DFT results

When a neutral F vacancy (site 2 of 2) in monoclinic CsH₄MnO₂F₄ [C2/c] (24-atom supercell, referenced to the pure elements) is calculated with SCAN+rVV10 (remark: doubtful: it includes the strain energy of another functional's geometry), the E_f is 3.85 eV.

When a neutral Lu vacancy in monoclinic Lu₂Ge₂O₇ [C2/m] (periodic cell with 33 atoms) is calculated with PBEsol+SOC, the total spin magnetic moment of the cell is 2.98 Bohr magnetons, the largest atomic spin magnetic moment is 0.419 Bohr magnetons and the maximum absolute m_orb over all atomic sites is 0.037 Bohr magnetons.

We ran MS1 on a neutral Zn vacancy (site 4 of 5) in trigonal Zn₅MgS₃Te₃ [P3m1] (periodic cell with 36 atoms) (remark: doubtful) and found that its total spin magnetic moment of the cell is 0.379 Bohr magnetons and its largest atomic spin magnetic moment is 0.056 Bohr magnetons.

When a neutral Zn vacancy (site 2 of 5) in trigonal ordered Mg₀.₂₅Cd₀.₁₂₅Zn₀.₆₂₅O [P3m1] (periodic cell with 64 atoms) is calculated with r²SCAN, the total spin magnetic moment of the cell is 1.984 Bohr magnetons and the largest atomic spin magnetic moment is 0.437 Bohr magnetons.

When the (110) surface of cubic SnRuVTi [F4̄3m] (film 4.4 angstroms in thickness) is calculated with HSE, the mean density of states in a window of roughly ±0.2 eV centred on E_F is 0.227 states/eV per atom, the spin polarization P close to the Fermi level is 60.54 % and the largest atomic spin magnetic moment is 2.532 Bohr magnetons.

When Zn substituting for Pd (next to 10 Pd and 2 V) in VPd8 [I4/mmm] (1 in 24) is calculated with r2SCAN+SOC (remark: doubtful: it includes the strain energy of another functional's geometry), the energy of substitution is -1.08 eV.

We ran r²SCAN on P substituting for O (site 7 of 8) in LaCuW2O8 [P-1] (1 in 16) and found that its total spin magnetic moment of the cell is 1 Bohr magnetons and its largest atomic spin magnetic moment is 0.335 Bohr magnetons.

In experiments on ScB2 (P6/mmm), the work function is 2.9 eV (298 K). When the (101̄1) surface of AlB2-type ScB₂ [P6/mmm] (film 12.8 angstroms in thickness) is calculated with GGA-PBEsol, the work function Φ is 3.76 eV.

We ran LDA on the (101) surface of Sc4Co [I4/m] (8.9 Å film) (remark: doubtful: it includes the strain energy of another functional's geometry) and found that its surface energy σ is 1.70 J/m2.

When a S substitutional on Te (next to 1 Ag and 3 Mn) in trigonal MnAgNaTe₂ [P3m1] (site fraction 1/12) is calculated with r2SCAN+rVV10 (remark: not the ground state), the total spin magnetic moment of the cell is 30 Bohr magnetons and the largest atomic spin magnetic moment is 4.535 Bohr magnetons.

When the (110) surface of tetragonal InPd₂Zr₃ [P4/mmm] (film 4.4 angstroms in thickness) is calculated with r²SCAN, the mean NN distance is 2.765 Å, the geometric slab thickness excluding atomic radii is 2.487 Å and the separation of the closest pair of atoms is 2.663 Å.

When a neutral W antisite on the Ni site in tetragonal NiCo₂W [P4/mmm] (32-atom supercell, referenced to the pure elements) is calculated with optB88-vdW (remark: doubtful: it includes the strain energy of another functional's geometry), the E_f is 1.34 eV.

When a neutral Ni vacancy (next to 6 Al, 4 Ni and 2 Ti) in orthorhombic Al₄Ni₂MoTi [Pmm2] (periodic cell with 32 atoms) is calculated with BLYP, the mean density of states in a window of roughly ±0.4 eV centred on E_F is 0.653 states/eV per atom.

We ran HSE06+D3 on a two-dimensional structure of rhombohedral ZrSe₂ [R3̄m] (4 monolayers) and found that its cleavage energy is 0.24 J/m2.

In experiments on ZnO (P63mc), the volume is 11.80 Å³/atom (diffraction). When wurtzite ZnO [P63mc] is calculated with CHGNet 0.3.0 (machine-learned potential), the cell volume per atom is 12.4 Å³ per atom.

When the (100) surface of YZnNiGe2 [I-4m2] (6.0 Å film) is calculated with r²SCAN, the surface energy σ is 1.40 J/m2.